DFT-HSE06 run on MgCr5Te3Se5 (space group Cm) finished: maximum spin magnetic moment on a single atom = 3.614 μB
DFT-PBEsol run on Mn2Fe3Ni7 (space group F222) finished: formation energy from the elements = 0.0 eV/atom
DFT-r2SCAN run on Sc2Pd4ZnIn (space group R-3m) finished: electronic density of states near the Fermi level (within about 0.2 eV) = 0.507 states/eV per atom
DFT-HSE06 run on MgZnGaAl2 (space group I4mm) finished: electronic density of states near the Fermi level (within about 0.4 eV) = 0.201 states/eV per atom
DFT-r2SCAN run on SrCaIn2Al2Se8 (space group P422) finished: formation energy from the elements = -1.3 eV/atom
DFT-HSE06 run on TiSiO4 (100) (space group P-421m), 8.7 Å thick film finished: ionization energy = 8.8 eV
r²SCAN+D4 run on NaBeP (11-20) (space group P63/mmc), 9.2 Å thick film (remark: doubtful: it includes the strain energy of another functional's geometry) finished: surface formation energy = 1.1 J/m2
DFT-r2SCAN run on LaVO3 (space group Pnma) (remark: not the ground state) finished: electronic density of states near the Fermi level (within about 0.4 eV) = 0.241 states/eV per atom, spin polarization around the Fermi energy = 99.89 %, maximum spin magnetic moment on a single atom = 1.591 μB; vs experiment: ordered moment = 1.3 μB (distorted perovskite, for V, neutron scattering)
DFT-PBEsol run on Cd4ZnS5 (100) (space group Imm2), 6.1 Å thick film finished: EA = 4.0 eV
DFT-r2SCAN run on CoAgAl2 (110) (space group Fm-3m), 8.5 Å thick film finished: calculated E_g = 0.0 eV
optB88-vdW run on Rb2KTlBr4 (space group P2/m), point defect Cl_Br (next to 2 K, 3 Rb and 1 Tl), 1 out of 16 finished: calculated widest DOS gap near the Fermi level E_F = 3.746 eV, calculated HOMO-LUMO energy gap ΔE_HL = 3.746 eV
OFR2 run on Ga2AlPSb2 (space group P1), point defect Sn_P (next to 3 Al and 1 Ga), 1 out of 6 (remark: doubtful: it includes the strain energy of another functional's geometry) finished: energy of substitution = 1.4 eV
DFT-r2SCAN run on CaMg14Hf (space group P-6m2) finished: electronic density of states near the Fermi level (within about 0.4 eV) = 0.520 states/eV per atom
DFT-HSE06 run on Ca2LaTaN4 (space group Pmn21), point defect V_Ta^×, cell size N_atoms = 32 finished: calculated widest DOS gap near the Fermi level E_F = 1.236 eV, calculated HOMO-LUMO energy gap ΔE_HL = 1.236 eV, net spin magnetization integrated over the cell = 5 μB, maximum spin magnetic moment on a single atom = 0.874 μB
HISS run on La3AuZn2 (space group P4/mmm), (110) surface, 10.5 Å film finished: electronic density of states near the Fermi level (within about 0.2 eV) = 0.621 states/eV per atom
DFT-HSE06 run on Rh3Ni (space group I4/mmm), neutral Rh-on-Ni antisite, 32-atom cell finished: electronic density of states near the Fermi level (within about 0.4 eV) = 0.647 states/eV per atom, spin polarization around the Fermi energy = -7.57 %, net spin magnetization integrated over the cell = 14.56 μB, maximum spin magnetic moment on a single atom = 1.393 μB
DFT-r2SCAN run on MgCrF6 (11-20) (space group P312), 12.0 Å thick film (remark: doubtful: the gap is so narrow that the bands may be crossed or inverted) finished: calculated E_g = 0.1 eV
DFT-PBEsol run on Co2AuSe4 (space group I41/amd) finished: electronic density of states near the Fermi level (within about 0.4 eV) = 0.470 states/eV per atom
DFT-HSE06 run on Sc2HfZn6 (space group P6/mmm), (10-10) surface, 6.4 Å film finished: vacuum work function = 4.2 eV
r²SCAN+D3(BJ) run on GeS2 (space group Fdd2), Bi substituting for Ge (site 1 of 2), 1 in 12 finished: calculated widest DOS gap near the Fermi level E_F = 1.684 eV, calculated HOMO-LUMO energy gap ΔE_HL = 0.496 eV; vs experiment: undoped GeS2 (phase not stated): band gap = 3.4 eV
DFT-PBEsol run on La2PdO2 (space group I4/mmm) finished: calculated E_g = 0.5 eV
WC run on SrLa5Au6 (space group C2/m), point defect Ga_Au (next to 6 Au, 6 La and 2 Sr), 1 out of 18 finished: electronic density of states near the Fermi level (within about 0.4 eV) = 0.818 states/eV per atom
DFT-PBEsol run on Ti2PdCu2Zn2 (space group R-3m), (10-11) surface, 10.8 Å film finished: vacuum work function = 3.4 eV
HISS run on TlCO2H, (001) film, about 9 Å thick, with Se for the outermost O finished: EA = 3.4 eV
DFT-HSE06 run on Sn5Ge2Si5 (space group P1), point defect Tl_Sn (site 1 of 5), 1 out of 10 (remark: doubtful: it includes the strain energy of another functional's geometry) finished: energy of substitution = 1.0 eV
DFT-r2SCAN run on In6Al2Sb3P3As2 (space group Cm) finished: average distance from P to its 4 nearest neighbors = 2.567 Å, average distance from Sb to its 4 nearest neighbors = 2.735 Å
DFT-r2SCAN run on CdSe (space group Fm-3m), point defect Sr_Cd, 1 out of 16 finished: energy of substitution = -3.2 eV
DFT-r2SCAN run on α-quartz SiO2, point defect Sb_Si, 16.7% Sb-doped finished: net spin magnetization integrated over the cell = 1 μB, maximum spin magnetic moment on a single atom = 0.234 μB
DFT-r2SCAN run on Ta2NbFe8Ga (space group P3m1), neutral Fe vacancy (site 3 of 4), 36-atom cell, from the pure elements (remark: doubtful: the cells may be in different spin or electronic states, so their differences needn't come from the stated change) finished: ΔE_f = 1.9 eV
MACE-MPA-0 (machine-learned potential) run on Y2Nb2C3 (001) (space group C2/m), 10.9 Å thick film finished: surface formation energy = 1.5 J/m2
DFT-r2SCAN run on Ni4Co4Si3Ge (space group Pm) finished: electronic density of states near the Fermi level (within about 0.4 eV) = 0.769 states/eV per atom
MACE-MPA-0 (machine-learned potential) run on padmaite (PdBiSe), point defect H_i^×, 24-atom supercell, referenced to the pure elements finished: ΔE_f = 0.4 eV